Calculated properties

## rhombohedral Co3NiAs3S5 (R3), zinc substitutional on cobalt (Zn_{Co}), 1 out of 6
r2SCAN+rVV10 results
substitution energy: 0.5 eV

## monoclinic BaSrSH2 (C2/m)
PET-MAD-S 1.6 (machine-learned potential) results
formation energy from the elements: -1.4 eV atom⁻¹

## tetragonal ZrCo4P2 (zirconium cobalt phosphide) (P42/mnm)
GGA-PBEsol results
total magnetic moment per atom: 0.1 μB per atom

## orthorhombic Mg3Zn9Al2 intermetallic (Immm), (001) surface, d_slab = 11.7 Å
HSE12s results
computed energy band gap: 0.0 eV

## tetragonal La12AgAl3 intermetallic (P4/mmm), cadmium substitutional on aluminum (Cd_{Al}) (site 2 of 2), 1 out of 6
r2SCAN meta-GGA results
DOS near EF (about ±0.4 eV): 1.214 states/eV per atom

## hexagonal Mg3La3Au2In intermetallic (P-62m)
r2SCAN+SOC results
remark: doubtful: it includes the strain energy of another functional's geometry
formation energy from the elements: -0.6 eV atom⁻¹

## hcp Al, (10-11) surface, d_slab = 19.6 Å
rev-vdW-DF2 results
remark: doubtful: it includes the strain energy of another functional's geometry
specific surface energy: 1.0 J/m2
experiment: Al (Fm-3m): mean surface energy 1.14 J/m² (at 23-32% of melting temperature, possibly oxidized surface, void annealing)

## phenacite-type Ge3N4, gold substitutional on germanium (Au_{Ge}), 1 out of 18
GGA-PBEsol results
remark: doubtful
computed maximum gap around the Fermi energy: 0.613 eV

## monoclinic Sb6Se4Te5 (C2/m), ultrathin sheet, number of layers: 2
r2SCAN+D3(BJ) results
computed energy band gap: 0.3 eV

## tetragonal RhCo3Al4 intermetallic (P4/mmm), ruthenium substitutional on rhodium (Ru_{Rh}), 1 out of 4
BEEF-vdW results
substitution energy: 0.6 eV

## CsCl-type NpAs (Pm-3m), (110) surface, d_slab = 9.7 Å
PBEsol+SOC results
specific surface energy: 1.0 J/m2

## Hf3S3Se2Te, ultrathin sheet
SCAN+rVV10 results
computed maximum gap around the Fermi energy: 0.879 eV
computed energy gap between occupied and unoccupied states: 0.879 eV

## GaFe3N4 (P-43m)
MACE-MPA-0 (machine-learned potential) results
polycrystalline transverse sound velocity: 2.172 km/s
Debye temperature from elastic wave velocities: 331.0 K

## triclinic RbNbI5Cl (P1)
PET-OMAD-S (machine-learned potential) results
Voigt–Reuss–Hill shear modulus: 3.51 GPa
Hill-averaged Young's modulus: 9.28 GPa
highest Gamma-point phonon wavenumber of the calculated cell: 311.5 cm^-1
energy relative to the composition-weighted average of RbNbCl6 and RbNbI6 in their R-3 forms: 8.386 meV atom⁻¹
VRH Poisson's ratio: 0.320
longitudinal wave speed cL in a polycrystal: 1.685 km/s

## triclinic ZnGa2SeTe3 (P1)
GGA-PBEsol results
calculated density: 5.625 g/cc
average nearest-neighbor distance ⟨dNN⟩: 2.528 Å
a: 5.836 Å
lattice parameter b: 5.849 Å
c-axis lattice parameter: 7.057 Å
mean separation ⟨d⟩ between gallium and its 4 closest neighbors: 2.584 Å

## tetragonal Ba2YAg3Bi4 intermetallic (P-4m2), neutral hydrogen interstitial (H_{i}), 30-atom supercell, elemental reference states
GGA-PBEsol results
defect formation energy: -0.5 eV

## 1T-VSe2 (P-3m1), sulfur substitutional on selenium (S_{Se}), 1 out of 18
r2SCAN+D3(BJ)-ATM results
remark: doubtful: it includes the strain energy of another functional's geometry
substitution energy: -0.5 eV

## tetragonal TlAlPo2 (I4/mcm), (100) surface, d_slab = 8.6 Å
GGA-PBEsol results
computed energy band gap: 0.6 eV

## trigonal InSb5Te9 (P3m1)
HSE06 hybrid DFT results
computed maximum gap around the Fermi energy: 0.302 eV
computed energy gap between occupied and unoccupied states: 0.302 eV

## monoclinic NbAsTe (C2/m)
r2SCAN+SOC results
DOS near EF (about ±0.4 eV): 0.579 states/eV per atom

## tetragonal Cu3NiAl4 intermetallic (P4/mmm)
r2SCAN meta-GGA results
bulk elastic modulus: 147 GPa

## tetragonal Zn2TeSe (P4mm)
DFT-LDA results
remark: doubtful: it includes the strain energy of another functional's geometry
energy relative to the composition-weighted average of ZnTe and ZnSe in their P4/nmm forms: 11.24 meV atom⁻¹

## orthorhombic TiW5PtAl intermetallic (Pmm2)
r2SCAN meta-GGA results
bulk elastic modulus: 264 GPa

## rhombohedral La6BiO12 (lanthanum bismuth oxide) (R-3), fluorine substitutional on oxygen (F_{O}) (next to 1 Bi), 1 out of 24
GGA-PBEsol results
a: 10.40 Å
c-axis lattice parameter: 9.908 Å
mean distance between the dopant and the closest atom: 2.387 Å
ΔV_atom/V_atom: 0.465 %

## monoclinic AlBrI2 (Cm), neutral iodine vacancy (V_{I}) (2-fold site), cell size N_atoms = 36
r2SCAN+D3(BJ) results
mean radial displacement of the defect's first coordination shell (positive outward): 1.128 Å
maximum host-atom displacement: 1.137 Å

## tetragonal ScFeGe (scandium iron germanide) (P4/nmm)
r2SCAN meta-GGA results
DOS near EF (about ±0.4 eV): 0.556 states/eV per atom
spin polarization ratio near the Fermi energy: -39.55 %
largest local magnetic moment (spin contribution): 2.918 μ_B
experiment: ScFeGe (P-62m): ordered moment 0.53 μB (for Fe, at 4 K, by neutron diffraction, on a single crystal)

## MgFe6Ge4 (magnesium iron germanide), (0001)-oriented film, ~13 Å thick, indexed on the ordered crystal's axes, outermost Ge replaced by Pb
MS-B86bl results
total magnetic moment per atom: 1.1 μB per atom

## cubic Na3PoF (Pm-3m)
r2SCAN meta-GGA results
a: 4.749 Å

## orthorhombic BaPb3Mg2F12 (barium lead magnesium fluoride) (Amm2)
GGA-PBEsol results
formation energy from the elements: -3.0 eV atom⁻¹

## PuAl2 (Fd-3m), neutral Al-on-Pu antisite, 24-atom cell
r2SCAN meta-GGA results
remark: doubtful: the moment doesn't fit the electron count, so bands are partly filled on this k-mesh
total spin moment per cell: 6.47 μ_B
largest local magnetic moment (spin contribution): 5.148 μ_B

## orthorhombic RbSr2TaO5 (rubidium strontium tantalum oxide) (Immm)
HSE06 hybrid DFT results
computed lowest direct bandgap: 5.048 eV

## TaV5C4 (tantalum vanadium carbide), (100)-oriented film, ~12 Å thick, indexed on the ordered crystal's axes, outermost V replaced by W
HSE06 hybrid DFT results
E_vac − EF: 4.3 eV